Simulation summary

## Fe7C3 in Pnma
r2SCAN meta-GGA results
spin moment of Fe: 2.44 μB

## delta′-LiAl3 in Pm-3m
rVV10 results
isotropic shear modulus: 43.5 GPa
isotropic Young's modulus: 106 GPa
isotropic Poisson's ratio: 0.222
elastic constant C11: 131 GPa
elastic constant C12: 30.0 GPa
elastic constant C13: 30.0 GPa

## A15 Nb3Ir
HSE06 hybrid DFT results
Debye temperature: 422 K
experimental value: Debye temperature = 409 K (polycrystal, calorimetric, low-temperature specific heat)

## cubic CsPbCl3 in Pm-3m
HSEsol results
lattice constant a: 5.623 Å
experimental value: a = 5.605 Å (diffraction)

## layered perovskite Sr2RuO4 in I4/mmm
optB86b-vdW results
bulk modulus: 146 GPa

## CsCl-type LuPd in Pm-3m
rVV10 results
volume: 20.7 Å³/atom
experimental value: volume = 19.91 Å³/atom (diffraction)

## ilmenite NiTiO3 in R-3
GGA-PBEsol results
electronic permittivity: 9.96

## fluorite-type LuH2 in Fm-3m
MS2 results
formation energy: -0.76 eV/atom
experimental value: formation enthalpy = -49.5 kcal/mol (from dissociation pressures)

## Ti5Ge3 in P63/mcm
LAK results
formation energy: -0.67 eV/atom
experimental value: formation enthalpy = -558.4 kJ/mol (powder, 298 K, Knudsen effusion mass spectrometry)

## B1 RbCl
B3LYP results
theoretical least direct gap: 6.33 eV
experimental value: band gap = 8.2 eV (rocksalt, 80 K, direct, Γ15(3/2)-Γ1 interband threshold, optical absorption)

## C14 ScFe2
optB86b-vdW results
spin moment of Sc: 0.33 μB
spin moment of Fe: 1.58 μB

## spinel Sn3N4
BLYP results
volume: 14.2 Å³/atom